Simulation summary

AgCr3N in P-4m2, #115 | DFT-PBEsol | cell volume per atom 11.8 Å^3/atom
Cu3In4 in I4/mmm, #139 | DFT-r2SCAN | cell volume per atom 19.2 Å^3/atom
8H-silicon carbide in P6_3mc, #186, +0.8% biaxial strain in the (0001) plane | GFN1-xTB (tight binding) | cell volume per atom 11.4 Å^3/atom [expt.: unstrained SiC (8-layer polytype, P63mc): volume = 10.34 Å³/atom (diffraction)]
MoRu3Si3Ta2 in Amm2, #38 | PET-OMAD-S (machine-learned potential) | cell volume per atom 14.2 Å^3/atom
Au4Ni3 in Cm, #8, spins alternating (010) planes | DFT-PBEsol (remark: doubtful: a label or description may not fit the structure that was computed) | cell volume per atom 14.2 Å^3/atom
PtSiTi in Pnma, #62 | DFT-PBE | cell volume per atom 15.0 Å^3/atom
In3Na5O4 in Pmm2, #25, +1% uniaxial strain along [010] | DFT-PBE | cell volume per atom 18.8 Å^3/atom
Al3PAs2 in Imm2, at 1.5 GPa | DFT-PBEsol | cell volume per atom 21.7 Å^3/atom
MoN2Ti in P-6m2, #187, -2.4% uniaxial strain along [1-100] | PET-OMat-S (machine-learned potential) | cell volume per atom 9.7 Å^3/atom
In3GaAs4 in Pmmm, at 3 GPa | DFT-PBEsol | cell volume per atom 20.9 Å^3/atom
CoGeO4V in Pnma, #62 | PBE+U | cell volume per atom 11.8 Å^3/atom
O6SnSr2Ti in Fm-3m, #225, +1% biaxial strain in the (001) plane | rigid-ion Morse (force field) | cell volume per atom 12.9 Å^3/atom
Ga3NPAs in P3m1, +3.6% biaxial strain in the (11-20) plane | DFT-PBEsol | cell volume per atom 18.7 Å^3/atom
high quartz (silicon dioxide) | DFT-r2SCAN | cell volume per atom 13.6 Å^3/atom [expt.: volume = 13.23 Å³/atom (diffraction)]
ordered Ba0.5Ca0.5TiO3 in Amm2, #38 | RPBE | cell volume per atom 13.2 Å^3/atom
θ-tantalum mononitride in P-6m2, #187 | DFT (LDA) | cell volume per atom 10.4 Å^3/atom [expt.: volume = 10.78 Å³/atom (diffraction)]
TiGeO4 in F-43m, at 6 GPa | MACE-MPA-0+D3(BJ) (machine-learned potential) | cell volume per atom 21.7 Å^3/atom
CoNi2Si6 in P-3m1, #164 | DFT-PBE | cell volume per atom 13.1 Å^3/atom
ordered Ge0.25Si0.75 in C2/m, #12, +0.75% uniaxial strain along [100] | GFN1-xTB (tight binding) | cell volume per atom 22.6 Å^3/atom
Br6Cs2CuSb in P4/mmm, #123 | PET-OMAD-S (machine-learned potential) | cell volume per atom 32.3 Å^3/atom
rock-salt YP in Fm-3m | DFT (LDA) | cell volume per atom 21.5 Å^3/atom [expt.: volume = 22.57 Å³/atom (diffraction)]
ordered Zr0.75Ti0.25O2 in I-42m, #121, +1% biaxial strain in the (001) plane | DFT-PBE | cell volume per atom 11.5 Å^3/atom
LiPF6 in R-3 | PET-OMat-S (machine-learned potential) | cell volume per atom 11.7 Å^3/atom
Co4HfNbSi4 in Cmmm, #65, +0.8% biaxial strain in the (010) plane | DFT (LDA) | cell volume per atom 12.6 Å^3/atom
CoMnO6Sr2 in P4/mmm, #123 | PET-OMat-S (machine-learned potential) | cell volume per atom 11.6 Å^3/atom
Au2AgSn in Amm2, +3% uniaxial strain along [001] | DFT-PBEsol | cell volume per atom 18.5 Å^3/atom
GeO6Si2 in C2, #5, +2.4% uniaxial strain along [001] | DFT (LDA) | cell volume per atom 12.3 Å^3/atom
SrTiO3 in P4mm | DFT-PBEsol | cell volume per atom 11.8 Å^3/atom [expt.: SrTiO3 (Pm-3m): volume = 11.85 Å³/atom (diffraction)]
antimony in Pm-3m, #221, at 6 GPa | DFT-PBEsol | cell volume per atom 26.5 Å^3/atom [expt.: Sb (Pm-3m) at ambient pressure: volume = 31.55 Å³/atom (diffraction)]
As2CaMg2 in P-3m1, #164 | MACE-MPA-0+D3(BJ) (machine-learned potential) | cell volume per atom 22.7 Å^3/atom [expt.: volume = 23.26 Å³/atom (diffraction)]
HfNbO8Ti2 in Pmmm, #47, +2% biaxial strain in the (001) plane | DFT-r2SCAN | cell volume per atom 11.6 Å^3/atom
O6Os2Rb β-pyrochlore | PET-OMat-S (machine-learned potential) | cell volume per atom 15.0 Å^3/atom [expt.: volume = 14.37 Å³/atom (300 K, diffraction)]